First-principles data

| formula | symmetry | case | expt. | theory | remark | result |
|---|---|---|---|---|---|---|
| TiTaSi2 | Immm | (100) surface, 5.4 Å film | - | WC | doubtful: it includes the strain energy of another functional's geometry | surface energy γ 2.25 J/m2 |
| Mg₂AsI | R3m | neutral As vacancy (V_As), 28-atom cell | - | PBE+D3(BJ) | doubtful: the moment doesn't fit the electron count, so bands are partly filled on this k-mesh | net μ_spin per cell 0.750 μ_B; maximum site-projected spin moment 0.027 μ_B |
| PtAu₃Bi₂Sn₂ | P3m1 | - | - | DFT-PBE | - | mass density 12.18 g cm⁻³; average distance from each atom to its closest neighbor 2.841 angstrom; unit cell dimension a 4.467 angstrom; lattice parameter c 11.37 angstrom; avg. distance from Pt to its 8 NNs 2.853 angstrom; avg. distance from Au to its 8 NNs 2.943 angstrom |
| GaAlN₂ | P3m1 | (112̄0) slab, 9.5 Å film | - | r2SCAN+D3(BJ) | - | conduction band minimum below the vacuum level 3.34 eV |
| copper(II) oxide | P4₂/mmc | - | CuO (C2/c): volume = 10.11 Å³/atom (diffraction) | DFT-PBE | - | volume 11.2 Å³ per atom |
| CaGa₂ | P6₃/mmc | (112̄0) slab, 9.0 Å film | - | DFT-PBE | - | E_vac − EF 3.77 eV |
| GaAlPAs | P3m1 | In incorporated on the Ga sublattice (In_Ga) (next to 3 As and 1 P), 1 in 8 | - | DFT (r2SCAN) | - | calculated largest spacing between adjacent energy levels near the Fermi level 1.404 eV; calculated HOMO-LUMO energy gap ΔEHL 1.404 eV |
| tetragonal calcium titanium oxide perovskite | - | - | volume = 11.76 Å³/atom (298 K, diffraction) | DFT-PBE | - | volume 11.4 Å³ per atom |
| MgAgAs-type YAuPb | - | neutral Au-on-Y antisite defect (Au_Y), 24-atom cell, from the pure elements | - | WC | doubtful: it includes the strain energy of another functional's geometry | ΔEf 3.63 eV |
| Li₂TaNbO₆ | R3 | neutral O vacancy (V_O) (site 1 of 2), 40-atom cell, from the pure elements | - | DFT-PBEsol | doubtful: it includes the strain energy of another functional's geometry | ΔEf 6.34 eV |
| Ga₂AlN₃ | P3m1 | (112̄0) slab, 6.3 Å film | - | DFT-PBEsol | - | surface energy γ 2.08 J/m2 |
| MgZnSe₂ | P6₃mc | (101̄0) slab, 3.6 Å film | - | DFT (LDA) | - | conduction band minimum below the vacuum level 3.91 eV |
| ScInN₂ | P4/mmm | Ge incorporated on the N sublattice (Ge_N) (next to 2 In and 4 Sc), 1 in 16 | - | DFT-PBEsol | - | unit cell dimension a 3.277 angstrom; lattice parameter c 4.637 angstrom; average of the 6 shortest interatomic distances from the doping site 2.501 angstrom; change in cell volume per atom 4.902 % |
| MgScB₄ | Immm | - | - | DFT (LDA) | - | density of states N(E) averaged over approximately EF ± 0.4 eV 0.200 states/eV per atom |
| Ti2VFe3 | P-3m1 | - | - | DFT-PBEsol | - | volume 12.0 Å³ per atom |
| NiCu | - | slab model of the (001) surface, about 8 Å thick ({311} on the underlying cubic axes), with Fe for the outermost Cu | - | DFT (LDA) | - | E_vac − EF 4.58 eV |